First-principles data

Q: What does DFT (r2SCAN) give for D022 vanadium trialuminide?
A: The volume is 14.4 Å³ per atom.

Q: What does DFT (r2SCAN) give for full-Heusler ScNi2Sn?
A: The density of states within about 0.2 eV of the Fermi level is 0.600 states/eV per atom and the mean Fermi velocity is 3.914 10⁵ m/s.

Task: estimate the SevenNet-0 (machine-learned potential) result for tetragonal hafnium molybdenum titanium nitride HfMoTi2N4 in P4mm (remark: without LO-TO splitting).
Answer: highest zone-center phonon 556 cm⁻¹

Q: What does DFT (PBEsol) give for tetragonal platinum(II) sulfide in P42/mmc (at 3 gigapascals)?
A: The elastic constant C33 is 351.8 GPa, the elastic constant C44 is 26.05 GPa, the Poisson's ratio (Hill average) is 0.408, the longitudinal speed of sound in a polycrystal is 4.417 km/s, the transverse speed of sound in a polycrystal is 1.738 km/s and the elastic Debye temperature is 224.2 K.

In the lab, CoAl (B2, Pm-3m) at ambient pressure shows a Young's modulus of 294 GPa.
Q: What does DFT (PBEsol) give for CsCl-type cobalt aluminide (at 12 gigapascals)?
A: The density of states within about 0.2 eV of the Fermi level is 0.355 states/eV per atom, the mean Fermi velocity is 3.141 10⁵ m/s, the shear modulus (Hill average) is 141.7 GPa, the Young's modulus (Hill average) is 356.3 GPa, the elastic constant C11 is 374.7 GPa and the elastic constant C12 is 179.9 GPa.

In the lab, unstrained ZnSe0.5Te0.5 (alloy, F-43m) shows a band gap of 2.12 eV.
Task: estimate the GW (G₀W₀@PBE) result for Zn2SeTe in P-4m2 (-3.6% biaxial strain in the (001) plane).
Answer: computed band gap 1.78 eV

Experiment gives MgO (magnesia, Fm-3m) at ambient pressure a band gap of 7.8 eV.
Task: estimate the GW (G₀W₀@PBE) result for B1 magnesium oxide (at 6 gigapascals).
Answer: computed band gap 7.60 eV

When BeO (wurtzite, P63mc) is measured, the band gap is 10.5 eV (approximate value).
Task: estimate the HSE06@PBE result for β-beryllium oxide.
Answer: computed smallest direct gap 9.087 eV

Task: estimate the vdW-DF-cx result for tetragonal intermetallic AgAl3 in I4/mmm.
Answer: density of states within about 0.2 eV of the Fermi level 0.326 states/eV per atom and mean Fermi velocity 13.44 10⁵ m/s

Task: estimate the DFT (r2SCAN) result for Cu3AgBr4 in Pm-3m.
Answer: volume 20.6 Å³ per atom

Task: estimate the DFT (r2SCAN) result for tetragonal intermetallic TaMo3 in P4/mmm.
Answer: resistivity times mean free path, ρλ (in the basal plane) 7.898 10⁻¹⁶ Ω m² and resistivity times mean free path, ρλ (along c) 7.749 10⁻¹⁶ Ω m²

As measured, Pb2MgWO6 (Pnma) has a volume of 12.88 Å³/atom (diffraction).
Task: estimate the MACE-MPA-0 (machine-learned potential) result for cubic lead magnesium tungstate in Fm-3m.
Answer: volume 13.2 Å³ per atom

Q: What does DFT (PBEsol) give for tetragonal intermetallic NiAgCu2 in P4/mmm (remark: doubtful)?
A: The mean Fermi velocity is 4.438 10⁵ m/s.

Task: estimate the DFT (PBEsol) result for cubic intermetallic ZrV in Pm-3m.
Answer: density of states within about 0.4 eV of the Fermi level 1.558 states/eV per atom, spin polarisation near the Fermi level -9.23 %, largest spin moment on one atom 1.408 μB and energy of mixing from V and Zr in the Im-3m structure 179.0 meV/atom

Task: estimate the DFT (PBE) result for tetragonal intermetallic IrRhAl2 in P4/mmm.
Answer: lowest optical phonon at the zone centre (negative if imaginary) 129.2 cm⁻¹

Task: estimate the PET-OMat-S (machine-learned potential) result for macedonite (lead titanate) ((001) biaxial strain, ε = -2%) (remark: doubtful: it relaxed to a cell whose proportions differ from the given one's by over 8%).
Answer: energy relative to the unstrained cell 6.049 meV/atom and mean in-plane stress, positive in tension -3.524 GPa